DFT results

We ran r2SCAN+rVV10 on CdCu2GeSSe3 [No. 8] and found that its calculated Kane energy at the minimum direct band gap is 1.62 eV.

We ran AMSET without the carriers' screening of phonons (r2SCAN's bands fitted to HSE06's, with spin-orbit coupling) on ordered BeGe0.5Si0.5As2 [No. 82] and found that its n-type carrier mobility at 600 K computed with AMSET is 257 cm²/Vs, its n-type PF_max at 600 K calculated with AMSET is 17.2 μW/(cm K²), its Seebeck coefficient calculated with AMSET at 600 K and an electron concentration of 10¹⁹ cm⁻³ is -266 μV K⁻¹, its zT_max (n-type, 600 K, assumed κ_lat) is 0.72, its second-best-axis μn at 600 K computed with AMSET is 283 cm²/Vs and its intrinsic electron–polar-phonon scattering rate at 600 K is 16.8 per ps.

When GeLi2Se3 [No. 36] is calculated with HSE, the calculated Eg^dir is 2.88 eV.

We ran r²SCAN on Sc2CoP [Amm2] and found that its total magnetic moment per atom is 0.00 μ_B/atom.

We ran r2SCAN+rVV10 on Ag2CrCl6 [P-1] (remark: the magnetic order is undecided) and found that its site magnetic moment (max.) is 2.66 Bohr magnetons and its net magnetization is 0.00 T.

We ran r2SCAN, for the best-conducting or the mean polarisation on InY2 [No. 194] (wavelength: 633, thickness: 10) (remark: above a zero of ε1 at 1.06 eV that is too damped to count) and found that its ħω_p of the lowest plasmon (most conductive polarisation or polarisation average) is 12.90 eV.

When ZrRhBi [F-43m] is calculated with r²SCAN, the E_f is -0.83 eV/atom.

When Ba3MoO6(11-1) [No. 14] is calculated with r²SCAN, the surface formation energy is 0.62 J/m2.

We ran r2SCAN+rVV10, harmonic on Ag2BeSiSe4 [I-4] and found that its one-dimensional root-mean-square displacement of silver at 298 K from r2SCAN is 0.176 Å.

We ran r²SCAN on jervisite (NaO6ScSi2) and found that its lattice contribution to the thermal conductivity at 300 K, maximized over direction (Boltzmann equation, r2SCAN functional) is 6.71 W m⁻¹ K⁻¹.

We ran r²SCAN on GeMoO4(31-1) [No. 12] and found that its surface formation energy is 1.10 J/m2.

When Au2GeO3 [Cmc21] (temperature: 300) is calculated with HSE, the lattice thermal conductivity along the most conductive direction at 300 K from the Boltzmann transport equation with HSE06 is 5.38 W m⁻¹ K⁻¹, the orientation-averaged phonon thermal conductivity at 300 K excluding phonon-isotope scattering (BTE with the HSE06 hybrid functional) is 4.84 W m⁻¹ K⁻¹, the Γ_4ph/Γ_total of heat-carrying modes (300 K, BTE, HSE06) is 14.6 %, the thermal-conductivity-weighted median phonon mean free path at 300 K from HSE06 BTE calculations is 22.6 nm, the κ_lat (a axis, 300 K, HSE06 BTE) is 5.38 W m⁻¹ K⁻¹ and the phononic thermal conductivity κph parallel to the crystallographic b axis at 300 K from the BTE at the HSE06 level is 4.57 W m⁻¹ K⁻¹.

We ran r²SCAN on the (10-14) surface of Zn4Ta2O9 [P-3c1] and found that its surface formation energy is 1.04 J/m2.

We ran HSE on In2SnTe [No. 122] (remark: k-mesh untested) and found that its κ_lat (a axis, 300 K, HSE06 BTE) is 4.13 W m⁻¹ K⁻¹, its phononic thermal conductivity κph parallel to the crystallographic b axis at 300 K from the BTE at the HSE06 level is 4.13 W m⁻¹ K⁻¹, its lattice part of the thermal conductivity parallel to c at 300 K (Boltzmann transport theory, HSE06 hybrid DFT) is 3.76 W m⁻¹ K⁻¹, its orientation-averaged phonon thermal conductivity at 300 K excluding phonon-isotope scattering (BTE with the HSE06 hybrid functional) is 4.04 W m⁻¹ K⁻¹ and its lattice thermal conductivity along the most conductive direction at 300 K from the Boltzmann transport equation with HSE06 is 4.13 W m⁻¹ K⁻¹.

When O9Sc4Sr3(02-27) [No. 146] is calculated with r²SCAN, the surface formation energy is 1.19 J/m2.

We ran HSE on Ag3TaS4 [P-43m] and found that its E_f is -0.61 eV/atom.

We ran r²SCAN on MgRu2P [Cmcm] and found that its degree of cancellation of the positive thermal expansivity contribution by negative-γ phonon modes at T = 300 K (r2SCAN meta-GGA) is 0.00 %, its direction-averaged CLTE at 300 K (full QHA with r2SCAN) is 9.0 ppm/K and its adiabatic temperature change with pressure dT_ad/dP (300 K, r2SCAN) is 2.99 K/GPa.

We ran r2SCAN+U on Hg2O8W3 [No. 186] and found that its E_f is -1.45 eV/atom.

When Hf2K2S5 [No. 12] (wavelength: 850, thickness: 1000, diameter: 20, bias: 1, gap: HSE06, bands: hse06) is calculated with HSE06, with r2SCAN's spin-orbit correction, the calculated energy gap of the photodiode's absorbing layer is 1.93 eV.

We ran r2SCAN+rVV10 on zinc blende PoZn and found that its total magnetic moment per atom is 0.00 μ_B/atom.

We ran r2SCAN+rVV10 on La4Mn3RuSi4 [P-4m2] and found that its density ρ is 6.03 g/cc, its energy above the lowest-energy combination of other phases is 23 meV per atom, its cohesive energy is 5.09 eV/atom and its total density of states (TDOS) at EF is 0.54 per eV per atom.

When GeTh [No. 225] is calculated with r²SCAN, the volume is 28.3 Å³/atom. In experiments on it, the volume is 27.72 Å³/atom (diffraction).

We ran r2SCAN+rVV10 on S2Sb3Te [No. 164] and found that its density ρ is 5.56 g/cc, its energy above the lowest-energy combination of other phases is 48 meV per atom, its cohesive energy is 3.01 eV/atom and its total density of states (TDOS) at EF is 0.034 per eV per atom.

We ran r²SCAN on IrO2 [No. 205] and found that its bulk elastic modulus is 321 GPa.